r2SCAN+U predicts that MnMo$_2$O$_7$ (P312) has a theoretical band-gap energy of 2.7 eV.

r²SCAN predicts that KCdP$_7$ (P321) has a cell volume per atom of 28 Å³/atom.

r²SCAN gives LiAlSeBr$_2$ (C222$_1$) a net spin moment of 0.0 μB per atom.

r²SCAN gives Tl$_2$Cd$_2$Te$_3$ (Imm2) a net spin moment of 0.0 μB per atom.

r²SCAN gives PbTiO$_3$ (lead(II) titanate) (Fd$\bar{3}$m) a cell volume per atom of 13 Å³/atom. In experiments on PbTiO3 (P4mm), the volume is 12.66 Å³/atom (90 K, diffraction).

r²SCAN gives Au3TlIn8 (Pm-3m) a heat of formation of -0.2 eV atom⁻¹.

HSE06 predicts that KNa(BF$_4$)$_2$ (R32) has a theoretical band-gap energy of 10.1 eV.

r2SCAN+rVV10 gives LaAuO (R$\bar{3}$m) a cell volume per atom of 21 Å³/atom.